Calculated properties

compound	space group	system	theory	remark	result	experiment
Ag2HgSnSe2S2	C2	-	DFT (PBEsol)	-	highest zone-centre vibration of the computed cell 315.8 cm⁻¹; energy of mixing from Ag2HgSnS4 and Ag2HgSnSe4 in the I-42m structure 0.260 meV/atom	-
KBe4As3	P4/mmm	-	GW (G0W0@HSE06)	-	calculated smallest direct gap 1.766 eV	-
Zr3NbTi4Ge4	Amm2	-	HISS	doubtful: this method may have relaxed the cell to another structure than the given one	energy of mixing from NbTiGe and ZrTiGe in the I4/mmm structure 3.816 meV/atom	-
Au2Bi2O2SSe	P4mm	-	vdW-DF2	-	lowest optical phonon at the zone centre (negative if imaginary) -119.3 cm⁻¹	-
Li2BaTiO4	I-42m	-	r2SCAN meta-GGA	without LO-TO splitting	highest zone-center phonon 726 cm-1	-
ZnSnP2	P-4m2	(001) biaxial strain, ε = +1%	PBEsol on HSE06 bands + SOC	-	electron mobility at 300 K (mean over directions) 1233 cm²/(V s); electron mobility at 300 K (in the strained plane, on average) 1241 cm²/(V s); electron mobility at 300 K (normal to the strained plane) 1217 cm²/(V s); hole mobility at 300 K (mean over directions) 180.3 cm²/(V s); hole mobility at 300 K (in the strained plane, on average) 176.1 cm²/(V s); hole mobility at 300 K (normal to the strained plane) 188.6 cm²/(V s)	unstrained ZnSnP2 (I-42d): hole mobility 55 cm²/(V s) (295 K)
GaAl2BP4	R3m	(0001) biaxial strain, ε = -2.4%	GFN1-xTB (tight binding)	-	volume 18.7 Å³/atom	-
ScIn2N3	P-3m1	-	PET-OMat-S+D3(BJ) (machine-learned potential)	-	elastic constant C44 90.60 GPa; Poisson's ratio (Hill average) 0.260; longitudinal speed of sound in a polycrystal 6.681 km/s; transverse speed of sound in a polycrystal 3.807 km/s; elastic Debye temperature 547.0 K	-
MgMnTeO6	P312	-	DFT (PBEsol)	not the ground state	formation energy -1.71 eV/atom	-
ordered Sc0.5In0.25Ga0.25N	P2/m	(001) in-plane biaxial strain of +2.4%, no out-of-plane cell relaxation	DD-r2SCANH	-	calculated smallest direct gap 2.968 eV	-
CsAuS	Cmcm	-	evGW0@PBEsol	-	calculated band gap 3.09 eV	-
Cd4Zn2Se2Te3S	P1	(100) biaxial strain, ε = +2%	DFT-LDA	-	calculated band gap 0.44 eV	-
MgRhPdZn	F-43m	-	DFT (PBEsol)	-	bulk modulus 149 GPa	-
Na2SrPbBr6	R3	-	TPSSh	-	calculated smallest direct gap 4.789 eV	-
InTaO4	I4_1/a	at the lattice parameters of BiTaO4	MACE-MPA-0+D3(BJ) (machine-learned potential)	-	lowest optical phonon at the zone centre (negative if imaginary) -51.44 cm⁻¹	-
IrRh2P3I5Cl	Cm	-	HSE06+D3(BJ)	-	volume 23.6 Å³/atom	-